Calculated properties

[rev-vdW-DF2] rhombohedral boron nitride, uniaxial [112̄0] strain of +1.5% (remark: without LO-TO splitting): highest-frequency Γ mode without LO–TO splitting = 1322 1/cm; vs experiment: unstrained BN (rhombohedral, ABC stacking, R3m): highest zone-centre phonon = 1366 cm⁻¹ (powder, Raman spectroscopy)
[HISS] Ta₂RuAl₃ in R3̄m (remark: without LO-TO splitting): highest-frequency Γ mode without LO–TO splitting = 550 1/cm
[GFN1-xTB (tight binding)] PbSi7C8 in P-4m2: CBM effective mass = 0.50 mₑ
[HSE06 hybrid DFT] Cu3Au-type Au₃Li: lowest Γ-point phonon frequency excluding acoustic modes (imaginary reported as negative) = 88.15 1/cm
[AM05] Ba₂Au₂Sn in Immm, +1.5% isotropic strain within the (100) plane: electronic density of states near the Fermi level (within about 0.2 eV) = 0.360 states/eV per atom
[rSCAN] Cs₂H₂S in I4/mmm: calculated minimum direct energy gap = 3.038 eV
[TPSS] L21 TaNi₂Ga: electronic density of states near the Fermi level (within about 0.2 eV) = 0.536 states/eV per atom, average electron speed at the Fermi level = 3.684 10⁵ m/s
[SOGGA11] rubidium hydrosulfide in P2₁/m, +1.5% isotropic strain within the (010) plane: mean high-frequency relative permittivity = 2.521, zero-frequency electronic refractive index (directional average) = 1.588
[GGA-PBEsol] TaWTi in Amm2: E_f = -0.02 eV/atom
[HSE06 hybrid DFT] NbTi₂ in Fd3̄m: calculated band gap = 0.00 eV; vs experiment: NbTi2 (phase not stated): band gap = 0 eV (a metal, no gap)
[GGA-PBEsol] Ca3VO4 in P2/c: net magnetic moment μ = 0.00 Bohr magnetons per atom
[optB88-vdW] B3 calcium telluride: volume per atom = 43.9 Å³ per atom; vs experiment: CaTe (Fm-3m): volume = 31.93 Å³/atom (diffraction)
[vdW-DF3-opt2] SrNb₂Pt₂ in I4/mmm: volume per atom = 21.4 Å³ per atom
[DFT-LDA] In₂Al₄Se₃S₃ in Cm (remark: doubtful: it includes the strain energy of another functional's geometry): E_mix (ref. InAl₂S₃ and InAl₂Se₃, both C2/m) = -4.983 meV per atom
[GGA-PBEsol] La₃Sn in Pm3̄m: electron-phonon coupling constant λ = 1.324, electron mean free path (EMFP) at 300 K = 1.595 nm
[r2SCAN meta-GGA] IrPtSn₄ in P4/mmm: volume per atom = 22.0 Å³ per atom
[GGA-PBEsol] hcp strontium: B0 = 12 GPa; vs experiment: Sr (Fm-3m): bulk modulus = 12.1 GPa
[HSEsol] ZrPdNiAl in F-43m: electronic density of states near the Fermi level (within about 0.2 eV) = 0.576 states/eV per atom, average electron speed at the Fermi level = 4.491 10⁵ m/s
[HSE06 hybrid DFT] BaSrAgZn in R3m: E_f = -0.20 eV/atom
[HISS] CuAl₅ in P6̄2m: volume per atom = 15.5 Å³ per atom
[rev-vdW-DF2] boron monoselenide in R3̄m, +1.6% biaxial strain in (0001), no Poisson relaxation: strain energy Es = 6.691 meV per atom, direction-averaged in-plane stress σip (positive for tension) = 4.031 GPa
[PET-MAD-S 1.6 (machine-learned potential)] InSc₃O₆ in R3̄: c44 = 61.32 GPa, Voigt-Reuss-Hill Poisson ratio ν_VRH = 0.286, polycrystalline longitudinal sound velocity = 7.326 km/s, transverse acoustic velocity vT in polycrystalline form = 4.009 km/s, elastic Debye temperature θD = 571.7 K
[vdW-DF-C09] iridium trifluoride in R3̄c: calculated band gap = 1.16 eV
[r2SCAN+D3(BJ)] 1T-vanadium disulfide: lowest Γ-point phonon frequency excluding acoustic modes (imaginary reported as negative) = 137.5 1/cm